First-principles data

When rhombohedral YAlN₂ (space group R3̄m) is calculated with WC, the mean atomic volume is 11.3 Å³/atom.
We ran PBEsol on rhombohedral Zn₃InGaO₆ (space group R3m) (at 12 GPa) and found that its mean atomic volume is 11.1 Å³/atom.
When rhombohedral BaCaF₄ (space group R3̄m) is calculated with PBE, the mean atomic volume is 17.5 Å³/atom.
We ran CHGNet 0.3.0 (machine-learned potential) on antiperovskite Sr₃PbO (space group Pm3̄m) and found that its mean atomic volume is 28.4 Å³/atom. Measurements on it find a volume of 27.32 Å³/atom (diffraction).
We ran LDA on orthorhombic SnGe₂O₆ (space group C222) and found that its mean atomic volume is 17.3 Å³/atom.
We ran PW91 on tetragonal Bi₂O₂Se (space group I4/mmm) and found that its mean atomic volume is 19.5 Å³/atom. In experiments on Bi2O2Se (I4/mmm), the volume is 18.49 Å³/atom (diffraction).
When cubic LiPdGa₂ (space group Fm3̄m) is calculated with PET-OMAD-S (machine-learned potential), the mean atomic volume is 14.1 Å³/atom. Experimentally, LiPdGa2 (Fm-3m) has a volume of 13.87 Å³/atom (diffraction).
We ran PET-OMAD-S (machine-learned potential) on orthorhombic Ag₂IBr (space group Imm2) and found that its mean atomic volume is 24.9 Å³/atom.
We ran WC on trigonal Te (+1.6% uniaxial strain parallel to [112̄0]) and found that its mean atomic volume is 32.0 Å³/atom. Measurements on unstrained Te (P3221) find a volume of 33.77 Å³/atom (diffraction).
When tetragonal Ir₂GeSi₂ (space group I4/mmm) (+0.75% (001) biaxial strain) is calculated with PET-OMat-S (machine-learned potential), the mean atomic volume is 16.4 Å³/atom.
We ran r2SCAN on monoclinic PtPd₂NiGe₄ (space group Pm) (-1.5% (001) biaxial strain) and found that its mean atomic volume is 15.3 Å³/atom.
We ran PBEsol on MoCoAl2 (space group P4/mmm) and found that its mean atomic volume is 13.2 Å³/atom.
When tetragonal Al₅P₂As₃ (space group I4̄m2) (+2% uniaxial strain parallel to [100]) is calculated with PBEsol, the mean atomic volume is 22.1 Å³/atom.
We ran PBE on Sr2MnFeO6 (space group Fm-3m) (at 2.5 GPa) and found that its mean atomic volume is 11.3 Å³/atom.
When monoclinic Mo₂S₃Se (space group P2₁/m) (-1.2% (001) biaxial strain) is calculated with PET-OMat-S+D3(BJ) (machine-learned potential), the mean atomic volume is 17.7 Å³/atom.
We ran rigid-ion Morse (force field) on monoclinic TiSiO₄ (space group C2) (+1% (100) biaxial strain) and found that its mean atomic volume is 18.5 Å³/atom.
We ran PBE on monoclinic HfTi₂IrSi₄ (space group Pm) and found that its mean atomic volume is 15.2 Å³/atom.
We ran PET-OMat-S (machine-learned potential) on orthorhombic PbHgSSe (space group Pmm2) (at 6 GPa) and found that its mean atomic volume is 23.7 Å³/atom.
We ran r2SCAN on hexagonal CaZnPF (space group P6̄m2) (at 6 GPa) and found that its mean atomic volume is 21.2 Å³/atom.
When LaCo3Si2 (space group P6/mmm) is calculated with PBEsol, the mean atomic volume is 14.0 Å³/atom.
When fcc CrH₂ is calculated with r2SCAN (remark: not the ground state; doubtful), the mean atomic volume is 6.9 Å³/atom.
When Li3FeN2 (space group Ibam) (at 4 GPa) is calculated with PBEsol, the mean atomic volume is 8.3 Å³/atom.
When rhombohedral KLuS₂ (space group R3̄m) is calculated with revPBE+D3(BJ), the mean atomic volume is 24.0 Å³/atom. When it is measured, the volume is 24.61 Å³/atom (301 K, diffraction).
When In2Al3N5 (space group R-3m) is calculated with PBEsol, the mean atomic volume is 10.0 Å³/atom.